tetragonal Ni3P by rev-vdW-DF2 -> lattice constant a 8.925 angstrom, cell length c 4.355 angstrom [lab value: a = 8.948, c = 4.389 Å (Ni3P type, XRD)]
NaAsSe2 (Pbca) by HSE06+D3 -> lattice constant a 5.666 angstrom, unit-cell parameter b 23.464 angstrom, cell length c 11.347 angstrom [lab value: a = 5.83, b = 24.27, c = 11.82 Å (diffraction, on the paper's own axes)]
gahnite (ZnAl2O4), at the r2SCAN geometry by r2SCAN with independent particles and HSE06's gap, at long wavelengths -> refractive index 1.74, birefringence 0.000 [lab value: refractive index = 1.805 (spinel, at 589 nm, artificial)]
Cr3Si (Pm-3n) by optB88-vdW -> compression modulus 246 GPa
defect chalcopyrite HgIn2Se4, geometry from r2SCAN plus rVV10 nonlocal correlation by PBE0 -> theoretical E_g (direct) 2.04 eV [lab value: band gap = 1.45 eV]
PrB6 (Pm-3m) by BEEF-vdW -> ΔH_f -0.5 eV atom⁻¹
HoVO4 (I41/amd) by PBE -> lattice constant a 7.163 angstrom, cell length c 6.288 angstrom [lab value: a = 7.121, c = 6.293 Å]
Sc3CrO6 (R-3) by HSE06 -> theoretical VBM–CBM gap 5.0 eV
HgSO4 (Pmn21) by PBE0 -> lattice constant a 6.565 angstrom, unit-cell parameter b 4.873 angstrom, cell length c 4.919 angstrom [lab value: a = 6.581, b = 4.785, c = 4.821 Å (diffraction, on the paper's own axes)]
CuHg(SeO3)2 (P2_1/c) by HSE06+D3 (remark: in its own antiferromagnetic order) -> magnetic moment per atom 0.0 μB/atom
Tl4PbTe3 (I4/mcm), geometry from r2SCAN plus rVV10 nonlocal correlation by G₀W₀@r2SCAN -> theoretical E_g (direct) 0.62 eV [lab value: band gap = 0.19 eV (tetragonal, single crystal, ellipsometry / UV-vis diffuse reflectance)]
ZrPt (Cmcm) by r2SCAN -> ΔH_f -1.2 eV atom⁻¹ [lab value: formation enthalpy = -190 kJ/mol]
tetragonal CeVO4 (I4_1/amd) by PBEsol -> m_spin(Ce) 0.68 μ_B
trirutile ZnTa2O6 by BLYP -> high-frequency dielectric constant 5.52
orthorhombic CaZrO3 by vdW-DF2 -> cell volume per atom 14 A^3/atom [lab value: volume = 12.87 Å³/atom (diffraction)]
CsBi4Te6 (C2/m) by optB88-vdW -> cell volume per atom 38 A^3/atom [lab value: volume = 36.49 Å³/atom (293 K, diffraction)]